Calculated properties

formula; symmetry; functional; result; experiment
ZrNbPt6; P4/mmm; PBEsol; formation energy per atom -0.79 eV per atom; -
K3BaNb4O12; Im-3m; r²SCAN; magnetic moment per atom 0.00 μ_B/atom; -
Al2Te2Se; Cc; phonons at Γ and the response to a field (r²SCAN+rVV10); "εs (AMSET input) 9.0; effective polar-optical-phonon (POP) energy 30 meV"; -
NaBiO2; C2/c; HSE06; calculated E_gap 2.19 eV; -
NaAuGe; Imm2; Eliashberg theory (on r²SCAN's linear response, with PBEsol's spin-orbit correction); "r2SCAN electronic specific heat coefficient γ, including any spin-orbit correction 2.60 mJ/(mol K²); superconducting transition temperature from anisotropic Eliashberg theory in r2SCAN, including any correction for spin-orbit coupling 0.1 K; electron-phonon interaction constant λ 0.379; isotropic Eliashberg Tc (r2SCAN, SOC-corrected where applicable) 0.0 K; product λ⟨ω²⟩ of EPC constant and mean square phonon frequency in r2SCAN, with any SOC correction 73 meV²; electron-phonon-coupling-weighted log-average phonon energy 9.8 meV"; -
Pb4TiO6; Cc; r²SCAN; "shear modulus G 16 GPa; E 41 GPa"; -
neodymium aluminate perovskite; R-3c; Boltzmann equation in the hybrid HSE06; "coherence fraction κC/κL at 300 K (HSE06, BTE) 9.14 %; κph anisotropy ratio (max/min, 300 K, HSE06-BTE) 1.53; κL along the lowest-κ direction at 300 K (HSE06, BTE) 5.64 W/(m K); average phonon linewidth-to-frequency ratio at 300 K from the Boltzmann transport equation with HSE06 2.54 %; Tr(κph)/3 at 300 K at the HSE06 level 6.63 W/(m K)"; thermal conductivity = 7.5 W/(m K) (295 K)
(010) β-digallium triselenide surface; -; r²SCAN; surface energy per unit area 0.38 J/m2; -
CaGaN; P4/nmm; r²SCAN; bulk modulus 84 GPa; -
(112) Ba2Pd2Sn surface; Immm; r²SCAN+rVV10; work function 2.90 eV; -
bismuth antimonide; R3m; r²SCAN+rVV10; volume 33.2 Å³ per atom; -
(001) Y3U2Ru4 surface; I4/mmm; r²SCAN; surface energy per unit area 1.32 J/m2; -
zirconium monobromide; R-3m; optB86b-vdW; formation energy per atom -1.05 eV per atom; -
Mg3Al2S6; R3; r²SCAN+rVV10 with the gap of HSE06, with independent particles; "largest principal static electronic refractive index n(0) 2.04; E0 (Wemple-DiDomenico model) 7.7 eV"; -
ThCr2Si2-type SrCo2Si2; I4/mmm; r²SCAN; "lowest mode Grüneisen parameter among Γ-point phonons above 50 cm⁻¹ 0.12; mode Grüneisen parameter γi for the highest zone-centre optical mode 0.54; slope of wavenumber versus pressure for the highest mode at the Brillouin zone centre 3.10 cm⁻¹ per GPa; highest Γ-point phonon frequency without LO–TO splitting 399 cm-1; pressure coefficient of the highest-frequency Raman mode 3.10 cm⁻¹ per GPa; bulk modulus K under hydrostatic loading 69 GPa"; -
SrCaTi2Ge2O10; P2_1; r²SCAN; largest eigenvalue of κ_lat (r2SCAN, phonon BTE, T = 300 K) 3.72 W/(m K); -